InGa2AlP4 (C2/m) | PBEsol | E_f: -0.07 eV/atom
Ir₂V₅Nb (P4̄m2) | HSE06 | E_f: -0.58 eV/atom
ZrGeO₄ (Cmmm) | LDA | mean atomic volume: 11.0 Å³/atom; vs observed: ZrGeO4 (I41/a): volume = 10.41 Å³/atom (diffraction)
1T-PtS₂, +0.75% shear strain between [1-100] and [0001] | GFN1-xTB (tight binding) | strain energy per atom: -60.32 meV atom⁻¹ | stress in shear: 1.209 GPa